First-principles data

1. Sn₂VNb₅ (#115): r²SCAN main component Vzz of the EFG tensor at V -1.50 ×10²¹ V/m², quadrupole asymmetry parameter for vanadium 0.00, absolute value of eQV_zz/h at the vanadium nucleus 1.89 MHz, frequency of the uppermost V NQR line 0.405 MHz, main component Vzz of the EFG tensor at Sn -2.18 ×10²¹ V/m², quadrupole asymmetry parameter for tin 0.31
2. δ-chromium: r²SCAN free-carrier plasma frequency 3.68 eV, Fermi-surface rms average of vF 3.70 ×10⁵ m/s, product of resistivity and mean free path 14.1 ×10⁻¹⁶ Ω m²
3. VNi₃SeS₃ (#160): r²SCAN free-carrier plasma frequency 1.32 eV, Fermi-surface rms average of vF 2.07 ×10⁵ m/s, product of resistivity and mean free path 64.3 ×10⁻¹⁶ Ω m², lowest plasma frequency ωp 1.27 eV, ħω_p (max) 1.40 eV, ρλ product along the best axis 59.2 ×10⁻¹⁶ Ω m²
4. RuZr₂Y (#71): r²SCAN mean Bader charge on yttrium atoms 1.41 e, mean Bader charge on zirconium atoms 0.45 e, mean Bader charge on ruthenium atoms -2.32 e
5. SnMgAg₂Se₄ (#82): GW (G0W0@r²SCAN) quasiparticle residue at the top of the valence band 0.74, renormalisation factor Z at the conduction-band minimum 0.78
6. ordered Ba₀.₆Sr₀.₄ (#11): r²SCAN mass per unit volume 3.08 g/cc
7. Y2RuGa3 (R-3m): r²SCAN unscreened Drude plasma energy 4.02 eV, lowest unscreened intraband plasma energy over electric-field directions 3.53 eV, energy of the lowest plasmon mode 14.76 eV, solar absorptance αs (opaque) 44 %, visible light transmission (VLT) through a 10 nm film 29 %, energy width ΔE of the hyperbolic window 0.00 eV
8. Np₃HgTl₃S₈ (#2): r²SCAN+rVV10 nearest-neighbour bond length d(Hg–S) 2.47 Å, nearest-neighbour bond length d(Np–S) 2.65 Å, nearest-neighbour bond length d(Tl–S) 3.16 Å
9. K2Ca(SO4)2·H2O (P21/m): r²SCAN nearest-neighbour bond length d(H–O) 0.98 Å, nearest-neighbour bond length d(S–O) 1.47 Å, nearest-neighbour bond length d(Ca–O) 2.39 Å, nearest-neighbour bond length d(K–O) 2.68 Å
10. AuCu3-type Pd₃La: r²SCAN average volume per atom 19 A^3/atom [lab value: volume 18.98 Å³/atom (diffraction)]
11. AlC₃NH₈Cl₂ (#2): r²SCAN+rVV10 nearest-neighbour bond length d(H–C) 1.09 Å, nearest-neighbour bond length d(N–C) 1.49 Å, nearest-neighbour bond length d(N–Al) 1.93 Å, nearest-neighbour bond length d(Al–Cl) 2.12 Å
12. UK₂OSe₃ (#71): r²SCAN+rVV10 splitting of the top two valence bands 0.62 eV
13. Y2GaSi2 (Immm): r²SCAN CIE L* 78, CIELAB a* (+ red, − green) -1, CIELAB yellow-blue coordinate b* 3, C* (CIELAB color) 3
14. Pu₂AgK₃S₆ (#12): r²SCAN+rVV10 average volume per atom 25 A^3/atom
15. Fe₄B₆O₁₂S (#8): r²SCAN+U mass per unit volume 3.71 g/cc
16. Al₄Mn₅V (#123): r²SCAN mean imaginary dielectric constant ε₂ due to interband transitions at wavelengths of 800 to 2500 nm 24
17. Ga₃Pt₃Mg (#148): r²SCAN real relative permittivity (n² − k²) at 633 nm 2.1, Im(ε) at 633 nm 27
18. Rb₂CsSbI₆ (#146): r²SCAN+rVV10 mean Cs Bader volume 40.1 Å³, mean Rb Bader volume 30.7 Å³, mean Sb Bader volume 23.3 Å³, mean I Bader volume 57.0 Å³
19. Ir₅Ti₂MgB₂ (#127): r²SCAN DOS(EF) 0.17 per eV per atom
20. Ir₂Rh₃La₈ (#12): r²SCAN elastic constant C44 14.3 GPa, elastic constant C55 15.9 GPa, elastic constant C66 19.2 GPa, elastic constant C15 2.6 GPa, elastic constant C25 1.5 GPa, elastic constant C35 2.5 GPa
21. Cd₄Rh₃Li (#139): r²SCAN Rh 4d PDOS at EF (states/eV/Rh atom) 0.51, Cd 4d PDOS at EF (states/eV/Cd atom) 0.015
22. InCuNiSr (#160): r²SCAN spectral position of the reflectivity minimum 530 nm, R at the reflectance dip 44 %
23. CdSmRbCl₆ (#163): r²SCAN+rVV10 effective hole mass parallel to the ab plane 11 m_0, c-axis hole mass mh,c 29 m_0
24. Ga₃Cr (#136): r²SCAN with spin–orbit coupling energy separation of the spin-split valence bands 0.00 meV, spin-splitting parameter α of the valence band 0.00 eV Å, SOC-induced conduction-band spin splitting 0.00 meV, k-linear conduction-band spin-splitting coefficient 0.00 eV Å